Simulation summary

Formula & Symmetry & System & Functional & Remark & Result & expt. \\
\hline
Mo2HfN2 & Immm & - & r2SCAN & - & volume 12.0 Å³ per atom & - \\
CoNiAgAl3 & I4/mmm & I4/mmm order with 100% unlike pairs & PBEsol+DMFT & - & largest lasting moment of a d shell in the paramagnet 0.292 μB; largest instantaneous moment of a d shell 1.320 μB; mass enhancement of the quasiparticles 1.356 & - \\
Mo3TiS2Se6 & P3m1 & - & LDA & - & density of states within about 0.4 eV of the Fermi level 0.169 states/eV per atom & - \\
Ga4ZnAs4S & R3m & - & PET-OMAD-S (machine-learned potential) & - & volume 22.1 Å³ per atom & - \\
C5H14ClN3 & P21/c & at 2 GPa & vdW-DF3-opt2 & - & volume 7.6 Å³ per atom & C5H14ClN3 (P21/c) at ambient pressure: volume = 8.91 Å³/atom (120 K, diffraction) \\
Zr5S4Se6 & P3m1 & - & MS0 & doubtful: it includes the strain energy of another functional's geometry & energy of formation -1.53 eV per atom & - \\
C6Cl2N2S4 & P21/c & under 2 GPa pressure & HSE06+D3(BJ) & - & calculated band gap 1.08 eV & - \\
Pt2NiAgCo8 & P2/m & -2% uniaxial strain along [010] & EAM (force field) & - & volume 12.1 Å³ per atom & - \\
Pd2Cr & P21/m & ε_biax = -1.2% in the (001) plane & PET-OMat-S (machine-learned potential) & - & energy relative to the unstrained cell 2.433 meV/atom; mean in-plane stress, positive in tension -2.278 GPa & - \\
ZnSn3Te4 & R-3m & - & HSE06 & - & calculated band gap 0.00 eV & - \\
AlGaIn4As6 & Cm & - & r2SCAN & - & shortest distance from In to its first shell of neighbours 2.622 Å; longest distance from In to its first shell of neighbours 2.634 Å & - \\
SrMg2As2O8 & P-3 & - & PBEsol & - & energy of formation -2.16 eV per atom & - \\
ZnCdMnNbO6 & P1 & spins ferromagnetic & TASK & - & largest spin moment on one atom 3.843 μB & - \\
CaTiO3 & I4/m & on the lattice of PbTiO3 & PBEsol & - & calculated band gap 2.89 eV & unstrained CaTiO3 (orthorhombic, Pnma): band gap = 3.6 eV \\
NbTaSr4N2O6 & Amm2 & - & LDA & doubtful & hole mass (harmonic mean over directions) 0.490 m_e & - \\
VNb3Se10 & Pm & ε_biax = +2% in the (001) plane & LDA & - & density of states within about 0.4 eV of the Fermi level 0.296 states/eV per atom & - \\
ZnAgAsO4 & I-4 & - & PBEsol+D3(BJ) & doubtful & hole mass (harmonic mean over directions) 2.202 m_e & - \\
PtMnSe4 & C2/m & - & HSE06 & - & largest spin moment on one atom 3.817 μB & - \\
SnNbS2Se2 & P-3m1 & - & mBEEF & - & density of states within about 0.2 eV of the Fermi level 0.377 states/eV per atom & - \\
cubic NO2 & - & - & rev-vdW-DF2 & - & mean electron mass 4.34 electron masses & - \\
Fe2Y2CGe2 & C2/m & - & r2SCAN+rVV10 & - & calculated band gap 0.00 eV & - \\
WTa2S4Se2 & P-6m2 & -4.5% biaxial strain in the (0001) plane & r2SCAN+D3(BJ) & - & volume 18.7 Å³ per atom & - \\
SnAl2PbO6 & Amm2 & - & r2SCAN+rVV10 & - & onset of strong absorption (10 per μm) 2.826 eV; reflectance at 589 nm 18.98 %; refractive index at 589 nm 2.506; extinction coefficient at 589 nm 0.283; refractive index at 193 nm 2.223; extinction coefficient at 193 nm 1.026 & - \\
SnCo3Mn2 & P-3m1 & - & LDA & - & density of states within about 0.2 eV of the Fermi level 0.395 states/eV per atom; spin polarisation near the Fermi level 90.85 %; largest spin moment on one atom 2.863 μB & - \\
TiHfAsSb & P63mc & - & HSE06 & without LO-TO splitting & top optical phonon 269 cm⁻¹ & - \\
HgMnSeTe & P3m1 & - & PBEsol & - & energy of formation -0.06 eV per atom & - \\
GaAlAg2O4 & P2/m & - & SCAN & doubtful: it includes the strain energy of another functional's geometry & energy of formation -1.85 eV per atom & - \\
C6H4S4 & P-1 & under 1 GPa pressure & rVV10 & doubtful & mean electron mass 2.72 electron masses & - \\
GaCoOsZr & F-43m & - & PBEsol & - & elastic constant C44 94.27 GPa; Poisson's ratio (Hill average) 0.322; longitudinal speed of sound in a polycrystal 5.272 km/s; transverse speed of sound in a polycrystal 2.703 km/s; elastic Debye temperature 369.2 K & - \\
SnGeSSe3 & P21/m & - & optPBE-vdW & doubtful: the gap is so narrow that the bands may be crossed or inverted & calculated band gap 0.11 eV & - \\
Pt6MnLi5 & Immm & in the ferromagnetic phase & optPBE-vdW & - & net moment 0.33 μB per atom & - \\
Al3Y2Si2 & C2/m & (100) biaxial strain, ε∥ = -3.6%, ε⊥ = 0 & mBEEF & - & density of states within about 0.2 eV of the Fermi level 0.267 states/eV per atom & - \\